First-principles data

O8Sr6Zr (space group Fm-3m, cubic)
functional: evGW@r2SCAN
theoretical width of the largest electronic gap close to EF: 6.086 eV
theoretical electronic gap between occupied and empty levels: 6.086 eV

SrSiO3 (space group Pm-3m), Re substituting for Si, 1 in 8
functional: HISS
theoretical width of the largest electronic gap close to EF: 4.214 eV
theoretical electronic gap between occupied and empty levels: 4.214 eV
total spin moment per cell: 3 μB
largest local magnetic moment (spin contribution): 1.729 μB

NbSeO5 (space group P1), Sc substituting for Nb (6-fold site), 1 in 4
functional: OFR2
theoretical width of the largest electronic gap close to EF: 2.447 eV
theoretical electronic gap between occupied and empty levels: 2.447 eV

InSbSe3, neutral antisite Sb on the In sublattice in a sheet, 35-atom cell
functional: HISS
theoretical width of the largest electronic gap close to EF: 1.572 eV
theoretical electronic gap between occupied and empty levels: 1.572 eV

Al5As2P2Sb (space group Cm, monoclinic)
functional: r2SCAN+D3(BJ)-ATM
theoretical width of the largest electronic gap close to EF: 1.145 eV
theoretical electronic gap between occupied and empty levels: 1.145 eV

ilmenite-type CuO3V (space group R-3, rhombohedral), Sr at the vanadium position, 1 in 8
functional: hybrid DFT (HSE06)
remark: doubtful
theoretical width of the largest electronic gap close to EF: 0.867 eV

GeO (space group Pca21, orthorhombic), H at the O position, 1 in 16
functional: DFT (LDA)
theoretical width of the largest electronic gap close to EF: 0.950 eV
theoretical electronic gap between occupied and empty levels: 0.121 eV

wurtzite-derived N3PZn2, Pt at the Zn position, 1 in 12
functional: DD-r2SCANH+SOC
theoretical width of the largest electronic gap close to EF: 2.431 eV
theoretical electronic gap between occupied and empty levels: 2.431 eV
measured: undoped N3PZn2 (Cmc21): band gap 3.7 eV (powder, diffuse reflectance)

tetragonal zircon BiO4V (space group I41/amd, tetragonal), Cr at the vanadium position, 1 in 6
functional: r2SCANh
theoretical width of the largest electronic gap close to EF: 1.340 eV
theoretical electronic gap between occupied and empty levels: 1.340 eV
total spin moment per cell: 1 μB
largest local magnetic moment (spin contribution): 0.947 μB

Ni3O6Pt (space group R3, rhombohedral), neutral missing O atom (site 2 of 2), 40-atom cell
functional: hybrid DFT (HSE06)
theoretical width of the largest electronic gap close to EF: 1.166 eV
theoretical electronic gap between occupied and empty levels: 1.166 eV
total spin moment per cell: 0.000 μB
largest local magnetic moment (spin contribution): 1.727 μB

Cd3Hg2S2Se3 (space group R3m, rhombohedral), Zn at the Cd position (site 1 of 3), 16.7% Zn
functional: HISS
theoretical width of the largest electronic gap close to EF: 1.212 eV
theoretical electronic gap between occupied and empty levels: 1.212 eV

CdSe2Te2Zn3 (space group Pmm2, orthorhombic)
functional: optB86b-vdW
theoretical width of the largest electronic gap close to EF: 0.640 eV
theoretical electronic gap between occupied and empty levels: 0.640 eV

Rb2MgMnF6 (space group Fm-3m)
functional: r2SCAN+rVV10
theoretical width of the largest electronic gap close to EF: 4.034 eV
theoretical electronic gap between occupied and empty levels: 4.034 eV

Al2As6Ga5P (space group I-4m2, tetragonal)
functional: B1WC
theoretical width of the largest electronic gap close to EF: 1.642 eV
theoretical electronic gap between occupied and empty levels: 1.642 eV

Mg3BN3 (space group P63/mmc), Zn substituting for Mg (4-fold site), 4.17% Zn
functional: TM
theoretical width of the largest electronic gap close to EF: 1.411 eV
theoretical electronic gap between occupied and empty levels: 1.411 eV

Ca2MnSnSe4 (space group P2/m), neutral O interstitial, 32-atom cell
functional: DFT (r2SCAN)
theoretical width of the largest electronic gap close to EF: 0.963 eV
theoretical electronic gap between occupied and empty levels: 0.123 eV

MoS4Se2W2 (space group P-6m2, hexagonal), Bi at the Mo position, 1 in 4
functional: BEEF-vdW
theoretical width of the largest electronic gap close to EF: 0.211 eV
theoretical electronic gap between occupied and empty levels: 0.000 eV

Bi3InS6 (space group Cmc21, orthorhombic), neutral antisite Bi on the In sublattice, 40-atom cell
functional: hybrid DFT (HSE06)
theoretical width of the largest electronic gap close to EF: 1.843 eV
theoretical electronic gap between occupied and empty levels: 1.843 eV

O6SbSr2Tl (space group R-3, rhombohedral)
functional: hybrid DFT (HSE06)
theoretical width of the largest electronic gap close to EF: 2.409 eV
theoretical electronic gap between occupied and empty levels: 2.409 eV

AlCuHg2Se4 (space group I-4, tetragonal), Pb at the Al position, 1 in 4
functional: hybrid DFT (HSE06)
theoretical width of the largest electronic gap close to EF: 0.287 eV
theoretical electronic gap between occupied and empty levels: 0.000 eV

Ag2Cl6MnPb (space group R-3, rhombohedral)
functional: PBE0
theoretical width of the largest electronic gap close to EF: 4.876 eV
theoretical electronic gap between occupied and empty levels: 4.876 eV
largest local magnetic moment (spin contribution): 4.578 μB

YCd2SbO6 (space group R3), P substituting for Sb, 1 in 4
functional: DFT-PBEsol
theoretical width of the largest electronic gap close to EF: 1.725 eV
theoretical electronic gap between occupied and empty levels: 1.725 eV

NaGeSbO5 (space group C2/c)
functional: hybrid DFT (HSE06)
theoretical width of the largest electronic gap close to EF: 4.153 eV
theoretical electronic gap between occupied and empty levels: 4.153 eV

SrCa3Hf4O12 (space group Pm), Sb substituting for Ca (site 2 of 3), 1 in 6
functional: hybrid DFT (HSE06)
theoretical width of the largest electronic gap close to EF: 2.486 eV
theoretical electronic gap between occupied and empty levels: 1.942 eV
total spin moment per cell: 1 μB
largest local magnetic moment (spin contribution): 0.183 μB

Br3Hg2Te (space group P21/c, monoclinic)
functional: HSE06+D3(BJ)
theoretical width of the largest electronic gap close to EF: 2.724 eV
theoretical electronic gap between occupied and empty levels: 2.724 eV
measured: band gap 2.03 eV (optical absorption edge)

Cl2PtTe, nanosheet
functional: hybrid DFT (HSE06)
theoretical width of the largest electronic gap close to EF: 2.627 eV
theoretical electronic gap between occupied and empty levels: 2.627 eV

MgBeZn2Te4 (space group P3m1), neutral Be-on-Zn antisite (site 1 of 2), 32-atom cell
functional: DD-PBE0
theoretical width of the largest electronic gap close to EF: 2.641 eV
theoretical electronic gap between occupied and empty levels: 2.641 eV

Al2CNOSc (space group R-3m, rhombohedral), As at the O position, 1 in 8
functional: hybrid DFT (HSE06)
theoretical width of the largest electronic gap close to EF: 0.893 eV
theoretical electronic gap between occupied and empty levels: 0.000 eV

Cd2S2TeZn (space group Cm, monoclinic), neutral antisite Zn on the Te sublattice, 36-atom cell
functional: DFT-PBEsol
theoretical width of the largest electronic gap close to EF: 0.531 eV
theoretical electronic gap between occupied and empty levels: 0.531 eV

Mg2Cd2ZnTe5 (space group I-4m2), In substituting for Cd, 10% In
functional: hybrid DFT (HSE06)
remark: doubtful: the k-mesh, or the interpolation on it, may be too coarse
theoretical width of the largest electronic gap close to EF: 1.607 eV
total spin moment per cell: 1 μB
largest local magnetic moment (spin contribution): 0.162 μB

CaFeO5Sb (space group C2/c, monoclinic), neutral missing Ca atom, 32-atom cell
functional: Hartree-Fock
remark: doubtful
theoretical width of the largest electronic gap close to EF: 6.468 eV

Ba2Sn3S8 (space group C2/m)
functional: B3PW91
theoretical width of the largest electronic gap close to EF: 2.335 eV
theoretical electronic gap between occupied and empty levels: 2.335 eV